{"formula": "cubic CsPbBr3", "sg": "Pm-3m", "case": "+3.6% shear strain between [001] and [110]", "xc": "CHGNet 0.3.0 (machine-learned potential)", "remark": "without LO-TO splitting", "highest zone-center phonon frequency [cm⁻¹]": 95}
{"formula": "GaIn₂Sb₃", "sg": "I4̄m2", "xc": "PBE", "remark": "without LO-TO splitting", "highest zone-center phonon frequency [cm⁻¹]": 192}
{"formula": "Nb₃W", "sg": "P4/mmm", "xc": "PET-OMat-S (machine-learned potential)", "remark": "without LO-TO splitting", "highest zone-center phonon frequency [cm⁻¹]": 236}
{"formula": "InGa3Se3S", "sg": "P3m1", "case": "+2% biaxial strain in the (0001) plane", "xc": "PET-OMat-S+D3(BJ) (machine-learned potential)", "remark": "without LO-TO splitting", "highest zone-center phonon frequency [cm⁻¹]": 298}
{"formula": "MgW", "sg": "Cmmm", "xc": "PBEsol", "remark": "without LO-TO splitting", "highest zone-center phonon frequency [cm⁻¹]": 292}
{"formula": "Ti₂SnPb₃O₉", "sg": "P4/mmm", "xc": "PBE+U", "remark": "without LO-TO splitting", "highest zone-center phonon frequency [cm⁻¹]": 720}
{"formula": "TaNbC₂", "sg": "P4/mmm", "xc": "MACE-MPA-0 (machine-learned potential)", "remark": "without LO-TO splitting", "highest zone-center phonon frequency [cm⁻¹]": 538}
{"formula": "TiSiO₄", "sg": "P2", "case": "uniaxial [001] strain of +1.5%", "xc": "SevenNet-l3i5 (machine-learned potential)", "remark": "without LO-TO splitting", "highest zone-center phonon frequency [cm⁻¹]": 1097}
{"formula": "NiPd", "sg": "P3̄m1", "xc": "PET-OMat-S (machine-learned potential)", "remark": "without LO-TO splitting", "highest zone-center phonon frequency [cm⁻¹]": 266}
{"formula": "NbTaLiKSe₆", "sg": "R3", "xc": "SevenNet-0+D3(BJ) (machine-learned potential)", "remark": "without LO-TO splitting", "highest zone-center phonon frequency [cm⁻¹]": 278}
{"formula": "Al₄P₂AsSb", "sg": "R3m", "xc": "r2SCAN", "remark": "without LO-TO splitting", "highest zone-center phonon frequency [cm⁻¹]": 453}
{"formula": "RuZrSr₂O₆", "sg": "Pmm2", "xc": "MACE-MPA-0 (machine-learned potential)", "remark": "without LO-TO splitting", "highest zone-center phonon frequency [cm⁻¹]": 713}
{"formula": "ScAgO₂", "sg": "R3̄m", "case": "fixed AgInO₂ cell", "xc": "SevenNet-0 (machine-learned potential)", "remark": "without LO-TO splitting", "highest zone-center phonon frequency [cm⁻¹]": 575}
{"formula": "hcp Sc", "case": "at p = 6 GPa", "expt.": "Sc (P63/mmc) at ambient pressure: highest zone-centre phonon = 230.5 cm⁻¹ (inelastic neutron scattering)", "xc": "PBEsol", "remark": "without LO-TO splitting", "highest zone-center phonon frequency [cm⁻¹]": 269}
{"formula": "MoW₂", "sg": "P3̄m1", "case": "biaxially strained by +3% in the (0001) plane", "xc": "EAM (force field)", "remark": "without LO-TO splitting", "highest zone-center phonon frequency [cm⁻¹]": 222}
{"formula": "hcp Mg", "sg": "P63/mmc", "expt.": "highest zone-centre phonon = 241 cm⁻¹ (hcp, 290 K, Γ3+ mode, from force-constant fit to measured phonon data)", "xc": "PET-MAD-S 1.6 (machine-learned potential)", "remark": "without LO-TO splitting", "highest zone-center phonon frequency [cm⁻¹]": 257}
{"formula": "BaLiAs", "sg": "P6̄m2", "case": "biaxially strained by +2.4% in the (0001) plane", "xc": "SevenNet-l3i5 (machine-learned potential)", "remark": "without LO-TO splitting", "highest zone-center phonon frequency [cm⁻¹]": 284}
{"formula": "Al2NP", "sg": "P3m1", "case": "-1% biaxial strain in the (0001) plane", "xc": "PBEsol", "remark": "without LO-TO splitting", "highest zone-center phonon frequency [cm⁻¹]": 646}
{"formula": "Ge3Si", "sg": "P-6m2", "case": "-3% uniaxial strain along [0001]", "xc": "r2SCAN", "remark": "without LO-TO splitting", "highest zone-center phonon frequency [cm⁻¹]": 426}
{"formula": "Al₂ScLaO₆", "sg": "R32", "xc": "PBE", "remark": "without LO-TO splitting", "highest zone-center phonon frequency [cm⁻¹]": 734}
{"formula": "InSc₂YN₄", "sg": "I4/mmm", "xc": "PBE", "remark": "without LO-TO splitting", "highest zone-center phonon frequency [cm⁻¹]": 521}
{"formula": "MoW₃O₁₂", "sg": "P4/mmm", "xc": "PET-OMat-S (machine-learned potential)", "remark": "without LO-TO splitting", "highest zone-center phonon frequency [cm⁻¹]": 988}
{"formula": "chalcopyrite BeSiN₂", "case": "uniaxial [001] strain of +1.2%", "xc": "PBE", "remark": "without LO-TO splitting", "highest zone-center phonon frequency [cm⁻¹]": 865}
{"formula": "InBSeF₄", "sg": "F4̄3m", "xc": "PET-MAD-S 1.6 (machine-learned potential)", "remark": "without LO-TO splitting", "highest zone-center phonon frequency [cm⁻¹]": 1046}